Calculated properties

| Formula | Space group | System | Theory | Result | experiment |
|---|---|---|---|---|---|
| trigonal CdAs$_2$ | P$\bar{3}$m1 | - | LDA | density of states within about 0.2 eV of the Fermi level 0.346 states/eV per atom; mean Fermi velocity 8.552 10⁵ m/s | - |
| tetragonal MoRu$_3$Si$_2$ | P4/mmm | - | v2-sregTM | density of states within about 0.2 eV of the Fermi level 0.379 states/eV per atom | - |
| hexagonal AgLaSn | P6$_3$/mmc | lattice parameters set to MgLaSn values | OFR2 | density of states within about 0.2 eV of the Fermi level 0.493 states/eV per atom | - |
| orthorhombic MnCo$_2$Sn$_3$ | Cmmm | - | LDA | density of states within about 0.2 eV of the Fermi level 0.716 states/eV per atom; spin polarisation near the Fermi level -12.99 %; largest spin moment on one atom 2.599 μB | - |
| NiSi2 | Fm-3m | +2% biaxial strain in the (001) plane | MS-PBEl | density of states within about 0.2 eV of the Fermi level 0.291 states/eV per atom; mean Fermi velocity 6.498 10⁵ m/s; Drude plasma energy (mean over directions) 5.506 eV; Drude plasma energy (in the basal plane) 5.639 eV; Drude plasma energy (along c) 5.228 eV; resistivity times mean free path, ρλ (mean over directions) 13.17 10⁻¹⁶ Ω m² | unstrained NiSi2 (Fm-3m): plasma energy = 4.6 eV (Drude fit to optical constants) |
| Ti3Mn | Immm | - | LDA | density of states within about 0.2 eV of the Fermi level 0.955 states/eV per atom; mean Fermi velocity 2.689 10⁵ m/s | - |
| TiS | P63/mmc | - | AM05 | density of states within about 0.2 eV of the Fermi level 0.647 states/eV per atom; mean Fermi velocity 2.675 10⁵ m/s | - |
| tetragonal YRu$_2$GaSi | I4mm | - | MN15-L | density of states within about 0.2 eV of the Fermi level 0.378 states/eV per atom | - |
| orthorhombic Ba$_2$Mn$_2$FeCoP$_4$ | C222 | at p = 6 GPa | r²SCAN | density of states within about 0.2 eV of the Fermi level 0.637 states/eV per atom | - |
| orthorhombic TaRh | Pnma | - | r²SCAN | density of states within about 0.2 eV of the Fermi level 0.449 states/eV per atom | - |
| tetragonal Ta$_2$SiP$_3$ | P$\bar{4}$m2 | - | TM | density of states within about 0.2 eV of the Fermi level 0.249 states/eV per atom | - |
| tetragonal CuSc$_2$ZrO | P4/mmm | - | HSE06 | density of states within about 0.2 eV of the Fermi level 0.342 states/eV per atom; shear modulus (Hill average) 85.75 GPa; Young's modulus (Hill average) 208.5 GPa; elastic constant C11 229.4 GPa; elastic constant C12 63.13 GPa; elastic constant C13 58.97 GPa | - |
| orthorhombic Ta$_2$PtPd | Cmmm | biaxially strained by +1.5% in the (001) plane, cell otherwise fixed | BEEF-vdW | density of states within about 0.2 eV of the Fermi level 0.717 states/eV per atom; mean Fermi velocity 4.991 10⁵ m/s; mean in-plane stress, positive in tension 7.325 GPa | - |
| orthorhombic HfZr$_2$AlC$_4$ | Pmmm | - | LDA | density of states within about 0.2 eV of the Fermi level 0.396 states/eV per atom | - |
| Ag3CeBi2 | P-3m1, trigonal | - | PBEsol+SOC | density of states within about 0.2 eV of the Fermi level 1.626 states/eV per atom; largest spin moment on one atom 0.833 μB; largest orbital moment on one atom, in size 0.993 μB | - |
| rhombohedral Zr$_4$CN$_3$ | R$\bar{3}$m | shear strain of +1.5% between the [0001] and [1$\bar{1}$00] directions | LDA | density of states within about 0.2 eV of the Fermi level 0.304 states/eV per atom | - |